Task: estimate the r2SCAN meta-GGA result for monoclinic Ba2ZnO2Br2 (space group C2/m).
Answer: calculated band-gap energy 4.34 eV

Task: estimate the HSE06 hybrid DFT result for orthorhombic Zr2RuPtSb2 (space group Pmc21).
Answer: calculated band-gap energy 0.00 eV

Q: What does r2SCAN meta-GGA give for hexagonal Zr2N2Se (space group P63/mmc)?
A: The calculated band-gap energy is 0.66 eV.

Task: estimate the r2SCANh result for triclinic KAs3O4Cl2 (space group P1).
Answer: calculated band-gap energy 4.97 eV

Q: What does HSE06 hybrid DFT give for tetragonal GaSbO4 (space group I41md)?
A: The calculated band-gap energy is 2.84 eV.

Task: estimate the r2SCAN+U result for K4CoMo4O15 (space group P-3).
Answer: calculated band-gap energy 3.37 eV

Task: estimate the r2SCAN meta-GGA result for orthorhombic OsAsP (space group Pmn21).
Answer: calculated band-gap energy 0.70 eV

Task: estimate the HSE06 hybrid DFT result for monoclinic RuP3 (space group C2/c).
Answer: calculated band-gap energy 1.40 eV

Q: What does HSE06 hybrid DFT give for MgTiF6 (space group R-3)?
A: The calculated band-gap energy is 7.05 eV.

Q: What does r2SCAN+U give for orthorhombic FeOF (space group Cmmm)?
A: The calculated band-gap energy is 0.98 eV.

Task: estimate the r2SCAN meta-GGA result for tetragonal Na4Al2Si4O13 (space group I-42m).
Answer: calculated band-gap energy 2.14 eV

Q: What does HSE06 hybrid DFT give for HgAl2PoTe3 (space group Cm)?
A: The calculated band-gap energy is 1.91 eV.

Q: What does HSE06 hybrid DFT give for CuGaSnS4 (space group I-4)?
A: The calculated band-gap energy is 2.09 eV.

Q: What does HSE06 hybrid DFT give for monoclinic Hf(AsO4)Cl (space group C2/m)?
A: The calculated band-gap energy is 5.05 eV.

Q: What does GW (G₀W₀@r2SCAN) give for cubic ScF3 (space group Pm-3m) (start: r²SCAN)?
A: The calculated band-gap energy is 11.69 eV.

Task: estimate the HSE06 hybrid DFT result for orthorhombic Na2CdSiS4 (space group Pmn21).
Answer: calculated band-gap energy 3.18 eV

Task: estimate the HSE06 hybrid DFT result for BeVO2(AsO4) (space group Fdd2).
Answer: calculated band-gap energy 4.84 eV

Task: estimate the r2SCAN+rVV10 result for monoclinic Cr2TiO5 (space group Cc).
Answer: calculated band-gap energy 1.87 eV

Task: estimate the HSE06 hybrid DFT result for orthorhombic RaAg2SiSe4 (space group I222).
Answer: calculated band-gap energy 1.33 eV

Task: estimate the r2SCAN meta-GGA result for hexagonal NiPtSi (space group P-62m) (without spin polarization).
Answer: calculated band-gap energy 0.00 eV
When NiPtSi (P-62m) is measured, the band gap is 0 eV (metallic, no gap).

Task: estimate the r2SCAN meta-GGA result for B20 AuBe.
Answer: calculated band-gap energy 0.00 eV
When it is measured, the band gap is 0 eV (a metal, no gap).

Task: estimate the HSE06 hybrid DFT result for orthorhombic MgS2O7 (space group Imm2).
Answer: calculated band-gap energy 7.27 eV

Task: estimate the r2SCAN meta-GGA result for orthorhombic La2MnSi2H2 (space group Cmcm).
Answer: calculated band-gap energy 0.00 eV

Q: What does r2SCAN+rVV10 give for Rb2Fe3Te4 (space group P2)?
A: The calculated band-gap energy is 0.77 eV.

Task: estimate the HSE06 hybrid DFT result for rhombohedral KCu3O2 (space group R3m).
Answer: calculated band-gap energy 2.52 eV

Q: What does DFT (PBE) give for cubic ErScPt2 (space group Fm-3m) (remark: 4f levels left out)?
A: The calculated band-gap energy is 0.00 eV.

Q: What does r2SCAN+rVV10 give for Li3Mn2Cr3Se8 (space group P-3m1)?
A: The calculated band-gap energy is 0.32 eV.

Task: estimate the HSE06 hybrid DFT result for triclinic Sr6Lu17AgO32 (space group P1).
Answer: calculated band-gap energy 4.78 eV

Q: What does r2SCAN meta-GGA give for orthorhombic MgHg2 (space group Pnma)?
A: The calculated band-gap energy is 0.00 eV.
Measurements on MgHg2 (tI6 (MoSi2), I4/mmm) find a band gap of 0 eV (a metal, no gap).

Q: What does r2SCAN meta-GGA give for orthorhombic IrPS (space group Pca21)?
A: The calculated band-gap energy is 1.93 eV.

Q: What does r2SCANh give for trigonal CdHfTeO6 (space group P321)?
A: The calculated band-gap energy is 4.27 eV.

Q: What does HSE06 hybrid DFT give for orthorhombic Cs2Pd3Te4 (space group Fmmm)?
A: The calculated band-gap energy is 1.23 eV.